hybrid DFT (HSE06) predicts that GaAl₃O₆ (space group Imm2, No. 44) has a theoretical band-gap energy of 4.4 eV. In the lab, GaAl3O6 (alloy, R-3c) shows a band gap of 7.88 eV (film, XPS energy-loss onset).
r2SCAN+rVV10 gives K₂SrTh₄Mg₆P₆N₄S (space group I4/mmm, No. 139) a theoretical band-gap energy of 0.9 eV.
evGW0 predicts that GaBrCl (space group C2/m, No. 12) has a theoretical band-gap energy of 5.2 eV.
DFT (r2SCAN) predicts that Cs₂ZnGeS₄ (space group C2, No. 5) has a theoretical band-gap energy of 3.3 eV.